{"compound": "PbBi2SnO6", "space_group": "P4/mmm", "method": "SevenNet-0 (machine-learned potential)", "volume per atom [Å³ per atom]": 16.6}
{"compound": "hexagonal Ni6BSi2", "space_group": "P-62m", "system": "(10-10) in-plane biaxial strain of +0.8%", "method": "PET-OMAD-S (machine-learned potential)", "volume per atom [Å³ per atom]": 10.0, "expt.": "unstrained Ni6BSi2 (P-62m): volume 10.38 Å³/atom (diffraction)"}
{"compound": "cubic Al4Mn3O6F6", "space_group": "I-43m", "method": "PBE+U", "volume per atom [Å³ per atom]": 15.6}
{"compound": "PbSrTi2O6", "space_group": "P4mm", "system": "-1.5% uniaxial strain along [110]", "method": "rVV10", "volume per atom [Å³ per atom]": 12.5}
{"compound": "tetragonal AlPb2SbO6", "space_group": "P4/mmm", "method": "DFT-PBE", "volume per atom [Å³ per atom]": 12.9}
{"compound": "ZrNbMn", "space_group": "Imma", "system": "+0.8% uniaxial strain along [001]", "method": "DFT-PBE", "volume per atom [Å³ per atom]": 17.3}
{"compound": "monoclinic SnSi4C", "space_group": "Cm", "system": "(010) in-plane biaxial strain of -0.75%", "method": "DFT-PBE", "volume per atom [Å³ per atom]": 19.8}
{"compound": "Heusler GaMnCo2", "space_group": "Fm-3m", "system": "uniaxial strain ∥ [110]: +1.5%", "method": "MACE-MPA-0 (machine-learned potential)", "volume per atom [Å³ per atom]": 11.9}
{"compound": "orthorhombic GaInAsSb", "space_group": "Pmm2", "system": "(100) in-plane biaxial strain of +1.2%", "method": "PBE+D3", "volume per atom [Å³ per atom]": 29.5}
{"compound": "tetragonal Cu2Ag3Co", "space_group": "P4mm", "method": "DFT-PBE", "volume per atom [Å³ per atom]": 14.8}
{"compound": "monoclinic Ge4SSe3", "space_group": "Pm", "system": "uniaxial strain ∥ [010]: +0.5%", "method": "rev-vdW-DF2", "volume per atom [Å³ per atom]": 23.0}
{"compound": "orthorhombic AlInN2", "space_group": "Pmn21", "method": "r2SCAN+D4", "volume per atom [Å³ per atom]": 12.6}
{"compound": "rhombohedral Fe2BiTiO6", "space_group": "R3", "system": "uniaxial strain ∥ [11-20]: -2.25%", "method": "PET-OMat-S (machine-learned potential)", "volume per atom [Å³ per atom]": 12.1}
{"compound": "Ti4Ta3VC8", "space_group": "C2/m", "system": "-1.2% uniaxial strain along [001]", "method": "DFT-r2SCAN", "volume per atom [Å³ per atom]": 10.3}
{"compound": "tetragonal BaNa4S2Cl2", "space_group": "P4/mmm", "method": "DFT-PBEsol", "volume per atom [Å³ per atom]": 29.5}
{"compound": "orthorhombic CuNi", "space_group": "Cmmm", "method": "WC", "volume per atom [Å³ per atom]": 10.8}
{"compound": "AgBaLaTeO6", "space_group": "F-43m", "method": "DFT-PBEsol", "volume per atom [Å³ per atom]": 14.4}
{"compound": "tetragonal Ti3HfO8", "space_group": "P-42m", "method": "DFT-r2SCAN", "volume per atom [Å³ per atom]": 10.1}
{"compound": "orthorhombic Ga2InPAs2", "space_group": "Imm2", "method": "GFN1-xTB (tight binding)", "volume per atom [Å³ per atom]": 24.0}
{"compound": "orthorhombic Ti8Si7Ge", "space_group": "Fmmm", "method": "DFT-PBEsol", "volume per atom [Å³ per atom]": 14.3}
{"compound": "tetragonal SnTaSr2O6", "space_group": "P4/mmm", "method": "DFT-PBE", "volume per atom [Å³ per atom]": 14.3}
{"compound": "willemite-II silicon nitride", "method": "WC", "volume per atom [Å³ per atom]": 9.7, "expt.": "Si3N4 (P63/m): volume 10.39 Å³/atom (150 K, diffraction)"}
{"compound": "monoclinic PtNi2Fe5", "space_group": "Pm", "system": "P = 6 GPa", "method": "DFT-PBEsol", "volume per atom [Å³ per atom]": 11.3}
{"compound": "D022 TaPd3", "space_group": "I4/mmm", "method": "PET-OMAD-S (machine-learned potential)", "volume per atom [Å³ per atom]": 14.9, "expt.": "volume 15.01 Å³/atom (diffraction)"}